First-principles data

In experiments on K3NbO8 (I-42m), a = 6.803 Å (powder X-ray diffraction).
Q: What does r2SCAN give for K3NbO8 [I-42m]?
A: The unit-cell edge length a is 6.816 Å, the c lattice constant is 7.745 Å, the density is 3.122 g/cm³, the average distance from each atom to its closest neighbor is 1.839 Å, the shortest Nb–X distance (X in the first shell) is 2.005 Å and the maximum first-shell Nb–neighbour separation r_max is 2.059 Å.

In the lab, MgTi2O5 (Cmcm) shows a = 3.739, b = 9.719, c = 10.016 Å (powder XRD, on the paper's own axes). In the lab, unstrained MgTi2O5 (Cmcm) shows a density of 3.58 g/cm³.
Task: estimate the r2SCAN result for karrooite (MgTi2O5) [Cmcm] (+1% biaxial strain in the (100) plane).
Answer: unit-cell edge length a 3.708 Å, b-axis length 9.825 Å, c lattice constant 10.10 Å, density 3.609 g/cm³, average distance from each atom to its closest neighbor 1.895 Å and shortest O–X distance (X in the first shell) 1.816 Å

Q: What does r2SCAN give for InAl₅PAs₅ [Cm]?
A: The unit-cell edge length a is 17.59 Å, the b-axis length is 4.035 Å, the c lattice constant is 8.081 Å, the density is 3.898 g/cm³, the average distance from each atom to its closest neighbor is 2.450 Å and the β (conventional cell) is 103.3 degrees.

Task: estimate the PBE+D3(BJ) result for La₂Cl₃I₃ [Amm2].
Answer: unit-cell edge length a 9.450 Å, b-axis length 4.311 Å, c lattice constant 12.34 Å, density 5.052 g/cm³, average distance from each atom to its closest neighbor 3.025 Å and shortest I–X distance (X in the first shell) 3.262 Å

Task: estimate the PBEsol result for MnCoSn₂O₆ [R3] (-2.4% (0001) biaxial strain).
Answer: unit-cell edge length a 5.158 Å, c lattice constant 14.61 Å, density 6.619 g/cm³, average distance from each atom to its closest neighbor 2.023 Å, shortest O–X distance (X in the first shell) 2.002 Å and maximum first-shell O–neighbour separation r_max 2.232 Å

Task: estimate the PBE result for TaNbP₂ [Imm2] (under uniaxial strain of +1% in the [100] direction).
Answer: unit-cell edge length a 3.366 Å, b-axis length 3.333 Å, c lattice constant 11.41 Å, density 8.711 g/cm³, average distance from each atom to its closest neighbor 2.540 Å and shortest Nb–X distance (X in the first shell) 2.543 Å

Q: What does PBEsol give for Sn2Ge3Se2Te3 [Cm]?
A: The unit-cell edge length a is 21.96 Å, the b-axis length is 4.178 Å, the c lattice constant is 6.019 Å, the density is 6.212 g/cm³, the average distance from each atom to its closest neighbor is 2.768 Å and the β (conventional cell) is 105.4 degrees.

Task: estimate the PBE result for RuCo2Si6 [P-3m1] (at 5 GPa).
Answer: unit-cell edge length a 3.769 Å, c lattice constant 9.664 Å, density 5.411 g/cm³, average distance from each atom to its closest neighbor 2.288 Å, shortest Si–X distance (X in the first shell) 2.236 Å and maximum first-shell Si–neighbour separation r_max 2.669 Å

In the lab, P3N5 (Imm2) shows a = 2.613 Å (powder XRD, on the paper's own axes). In the lab, unstrained P3N5 (γ, Imm2) shows a density of 3.65 g/cm³.
Task: estimate the PBEsol result for γ-phosphorus(V) nitride [Imm2] (-2.4% (001) biaxial strain).
Answer: unit-cell edge length a 2.555 Å, b-axis length 12.60 Å, c lattice constant 4.444 Å, density 3.781 g/cm³, average distance from each atom to its closest neighbor 1.663 Å and shortest N–X distance (X in the first shell) 1.572 Å

Q: What does rev-vdW-DF2 give for Ge₄SSe₂Te [Pm] (under uniaxial strain of -0.75% in the [010] direction)?
A: The unit-cell edge length a is 4.500 Å, the b-axis length is 3.890 Å, the c lattice constant is 11.01 Å, the density is 5.242 g/cm³, the average distance from each atom to its closest neighbor is 2.562 Å and the shortest S–X distance (X in the first shell) is 2.438 Å.

Task: estimate the PBE+U result for MnZn7Ge4O16 [P-1].
Answer: unit-cell edge length a 5.011 Å, b-axis length 6.228 Å and c lattice constant 10.92 Å

Task: estimate the PBE result for LaLuO3 [Pnma] (+1.5% uniaxial strain along [010]).
Answer: unit-cell edge length a 5.986 Å, b-axis length 8.525 Å, c lattice constant 5.799 Å, density 8.122 g/cm³, average distance from each atom to its closest neighbor 2.244 Å and shortest Lu–X distance (X in the first shell) 2.194 Å